MnBr2 in C2/m
functional: r²SCAN+rVV10
highest spin magnetic moment among all atomic sites: 4.495 μB
expt.: MnBr2 (CdI2 type, P-3m1): ordered moment 5 μB (for Mn)

Mn2HfCrO6 in Pmm2
functional: DFT-r2SCAN
highest spin magnetic moment among all atomic sites: 4.530 μB

CdMnS2 in No. 8
functional: mBJ
highest spin magnetic moment among all atomic sites: 4.320 μB

Cu2MnSnS4 in Fmm2
functional: DFT-r2SCAN
highest spin magnetic moment among all atomic sites: 4.233 μB
expt.: Cu2MnSnS4 (I-42m): ordered moment 4.28 μB (single crystal, for Mn, 2 K, single-crystal neutron diffraction)

K2MgCrF6 in No. 139, at a pressure of 10 GPa
functional: DFT-PBE
highest spin magnetic moment among all atomic sites: 3.669 μB

Mn2PCl in No. 156, spin-polarized, FM
functional: DFT-HSE06
highest spin magnetic moment among all atomic sites: 4.148 μB

VHfZrNbO8 in No. 82
functional: AM05
highest spin magnetic moment among all atomic sites: 1.419 μB

HfVS4 in No. 12, spin-polarized, FM
functional: HSEsol
highest spin magnetic moment among all atomic sites: 1.003 μB

MgNiMn3O8 in No. 166
functional: DFT-r2SCAN
highest spin magnetic moment among all atomic sites: 2.970 μB

K2Fe2Nb4O13 in No. 12
functional: DFT-r2SCAN
highest spin magnetic moment among all atomic sites: 3.670 μB

nickel chloride, nanosheet
functional: DFT-PBEsol
highest spin magnetic moment among all atomic sites: 1.457 μB

SbVSe4, nanosheet
functional: HSEsol
highest spin magnetic moment among all atomic sites: 1.679 μB

Co21Ga2B6 in No. 225
functional: DFT-PBE
highest spin magnetic moment among all atomic sites: 1.670 μB

brannerite-type copper metavanadate in No. 12
functional: DFT-PBEsol
remark: not the ground state
highest spin magnetic moment among all atomic sites: 0.570 μB
expt.: CuV2O6 (triclinic, P-1): ordered moment 0.72 μB (for Cu, 0 K, powder neutron diffraction with NMR extrapolation)

K2Fe2Ge2O7 in No. 8
functional: DFT-r2SCAN
highest spin magnetic moment among all atomic sites: 3.660 μB

NiTiCl6 in R3, +1.5% biaxial strain in the (0001) plane
functional: revPBE
highest spin magnetic moment among all atomic sites: 1.431 μB

Cs2MnFeF8 in No. 14
functional: DFT-r2SCAN
highest spin magnetic moment among all atomic sites: 4.260 μB

Fe3Co2Ni in P4/mmm, +3% uniaxial strain along [001]
functional: DFT (LDA)
highest spin magnetic moment among all atomic sites: 2.547 μB
E(ε) − E(0): 1.299 meV/atom
uniaxial normal stress (compression negative): 1.136 GPa

manganese(II) iodide in No. 164, at a pressure of 8 GPa
functional: DFT (LDA)
remark: not the ground state
highest spin magnetic moment among all atomic sites: 4.260 μB
expt.: MnI2 (trigonal, P-3m1) at ambient pressure: ordered moment 4.6 μB (for Mn, 1.3 K)

Na2CrO2F in No. 164
functional: PBE+U
highest spin magnetic moment among all atomic sites: 2.990 μB

Tl2NiSi2O6 in Fdd2
functional: DFT-r2SCAN
highest spin magnetic moment among all atomic sites: 1.690 μB

TaW2ReSe8 in No. 25, +0.8% uniaxial deformation along [001]
functional: PBE+D3(BJ)
remark: doubtful
highest spin magnetic moment among all atomic sites: 0.129 μB

Co4Hf4Ge7 in I4/mmm
functional: DFT-PBE
highest spin magnetic moment among all atomic sites: 0.000 μB

rhombohedral Cr2Se3 in R-3, +2.4% biaxial strain in the (0001) plane
functional: DFT-PBE
highest spin magnetic moment among all atomic sites: 2.870 μB
E(ε) − E(0): 7.504 meV/atom
mean in-plane stress σ∥ (positive = tensile): 2.613 GPa
expt.: unstrained Cr2Se3 (R-3): ordered moment 2.6 μB (for Cr, 6.5 K, quoted from the magnetic structure study of Adachi et al.)